Computed values

trigonal ordered Ge0.25Si0.75 (space group P3m1, No. 156) by GFN1-xTB (tight binding) → cell volume per atom 23 Å^3/atom
monoclinic ordered YTa0.5Nb0.5O4 (space group P2, No. 3), at 4 GPa by LDA → cell volume per atom 11 Å^3/atom
ZrSi5C5Sn (space group P3m1) by PBEsol → cell volume per atom 13 Å^3/atom
cubic Ag (space group Im-3m, No. 229) by CHGNet 0.3.0 (machine-learned potential) → cell volume per atom 18 Å^3/atom; vs measured: Ag (Fm-3m): volume 17.06 Å³/atom (diffraction)
monoclinic IrPt7Si8 (space group Pm, No. 6), +1.5% biaxial strain in the (100) plane by r2SCAN → cell volume per atom 15 Å^3/atom
trigonal AlB3N4 (space group P3m1, No. 156), -2% biaxial strain in the (11-20) plane by PBE → cell volume per atom 7 Å^3/atom
cubic Rb2NiF6 (space group Fm-3m, No. 225) by PBEsol → cell volume per atom 16 Å^3/atom; vs measured: volume 16.83 Å³/atom (diffraction)
orthorhombic MgZr2O5 (space group Cmcm, No. 63) by r2SCAN → cell volume per atom 13 Å^3/atom
tetragonal ZnSe (space group P4_2/mnm, No. 136) by PET-OMat-S (machine-learned potential) → cell volume per atom 25 Å^3/atom; vs measured: ZnSe (F-43m): volume 22.76 Å³/atom (diffraction)
orthorhombic BaTiO3 (space group C222_1, No. 20), +1.5% uniaxial strain along [001] by PBE → cell volume per atom 14 Å^3/atom; vs measured: unstrained BaTiO3 (R3m): volume 12.84 Å³/atom (diffraction)
orthorhombic LiH2OCl (space group Cmcm, No. 63), +1.5% biaxial strain in the (100) plane by r2SCAN → cell volume per atom 11 Å^3/atom; vs measured: unstrained LiH2OCl (Cmcm): volume 11.10 Å³/atom (diffraction)
cubic perovskite YAlO3 (space group Pm-3m) by PBEsol → cell volume per atom 10 Å^3/atom; vs measured: YAlO3 (P63/mmc): volume 12.34 Å³/atom (diffraction)
tetragonal ordered Ba0.5Sr0.5HfO3 (space group P4/mmm, No. 123) by PET-OMAD-S (machine-learned potential) → cell volume per atom 14 Å^3/atom
tetragonal Rb3Ca2Cl7 (space group I4/mmm, No. 139), -2% biaxial strain in the (110) plane by PET-MAD-S 1.6 (machine-learned potential) → cell volume per atom 32 Å^3/atom
zinc-blende GaBi (space group F-43m, No. 216), +1.6% uniaxial strain along [001] by PET-OMat-S (machine-learned potential) → cell volume per atom 34 Å^3/atom
orthorhombic PbSnSTe (space group Pmm2, No. 25) by PBE → cell volume per atom 32 Å^3/atom